Formula; Space group; System; Method; Remark; Result; measured
GeSb2Te4; -; sheet, +1% uniaxial strain in its plane, at right angles to a shortest lattice vector; PBEsol; doubtful; electron affinity χ 4.3 eV; -
InGe2SbTe5; P3m1; -; HSE03; -; calculated direct gap Eg,dir 0.706 eV; -
cubic BaCaYBiO6; F-43m; -; LDA; doubtful; directional harmonic mean hole mass ⟨1/mh*⟩⁻¹ 1.299 m_e; -
Cd2Zn3S3Se2; R3m; -; PBE; -; formation energy per atom -0.7 eV atom⁻¹; -
In5GaN6; P31m; -; PET-OMat-S (machine-learned potential); -; volume 15 Å3/atom; -
NbN; I41md; -; HSEsol; -; calculated electronic band gap 0.9 eV; NbN (δ, cubic, Fm-3m): band gap 0 eV (a metal, no gap)
rhombohedral K2TaNbO6; R3m; -; PBE; -; formation energy per atom -2.6 eV atom⁻¹; -
SrAg3AuSb2; R3m; -; MACE-MPA-0 (machine-learned potential); -; volume 24 Å3/atom; -
rhombohedral FeMg3S8; R-3; (11-20) biaxial strain, ε = -1.5%; PBEsol; -; ε⊥ (normal to the (11-20) plane) 1.116 %; -
rhombohedral NaSbTe2; R-3m; +2.4% strain applied along the [0001] axis; PBEsol; -; "lattice parameter along the a axis 4.332 angstrom; cell length c 23.07 angstrom; ρ_calc 5.313 g/cm3; nearest-neighbor distance averaged over all atoms 3.108 angstrom; minimum first-shell distance around Sb 3.060 angstrom; maximum first-shell bond length around antimony 3.060 angstrom"; "unstrained NaSbTe2 (cubic, Fm-3m): density 5.24 g/cm³ (calculated from lattice parameters; quenched, metastable)"
rhombohedral HfTa3O8; R-3; P = 4.5 GPa; PBEsol; -; dilatation ΔV/V -1.606 %; -
hexagonal bismuth antimonide; P63mc; -; AM05; -; calculated electronic band gap 0.0 eV; -
Ga4AlIn3Sb8; R3m; -; HSE06; -; calculated direct gap Eg,dir 0.560 eV; -
monoclinic GeZn6O7; C2/m; -; LDA; -; volume 10 Å3/atom; -
hcp elemental chromium; -; -; PBEsol; -; "average DOS within approximately ±0.2 eV of the Fermi level 1.532 states/eV per atom; mean Fermi velocity ⟨vF⟩ 3.247 10⁵ m/s"; -
monoclinic CdIn2SnSb4; Cm; (001) biaxial strain, ε = +0.75%; PBEsol; -; volume 35 Å3/atom; -
monoclinic Zr4Ti3N7; C2/m; (001) biaxial strain, ε = +2%; PBEsol; -; "average DOS within approximately ±0.4 eV of the Fermi level 0.384 states/eV per atom; energy relative to the unstrained structure 13.26 meV per atom; average in-plane stress (σxx + σyy)/2 (tensile > 0) 9.611 GPa"; -
trigonal CaMg2Sb2; P-3m1; -; r2SCAN; -; volume 29 Å3/atom; volume 28.51 Å³/atom (diffraction)
orthorhombic ordered AlAs0.75Sb0.25; Pmm2; under biaxial strain of -2.4% in the (100) plane, other dimensions fixed; PBEsol0; -; calculated electronic band gap 2.2 eV; -
tetragonal BST 50/50; P4/mmm; -1.2% strain applied along the [100] axis; RPBE; doubtful; directional harmonic mean hole mass ⟨1/mh*⟩⁻¹ 1.202 m_e; -
HfZrTi2O8; P-4m2; -2.4% biaxial strain in the (110) plane; PBEsol; -; "lattice parameter along the a axis 3.892 angstrom; cell length c 9.845 angstrom; ρ_calc 5.501 g/cm3; nearest-neighbor distance averaged over all atoms 1.967 angstrom; minimum first-shell distance around Ti 1.946 angstrom; maximum first-shell bond length around titanium 1.974 angstrom"; -
hcp nickel; -; -; LDA; -; net magnetization 0.6 μB/atom; Ni (Fm-3m): saturation moment per atom 0.6 μB (bulk value)
CsLaNb2O7; P4/mmm; -1% uniaxial strain along [100]; r2SCAN; -; average electron effective mass 0.55 m_e; -
monoclinic HfZr2N3; C2/m; C2/m atomic arrangement; r2SCAN; -; average DOS within approximately ±0.4 eV of the Fermi level 0.305 states/eV per atom; -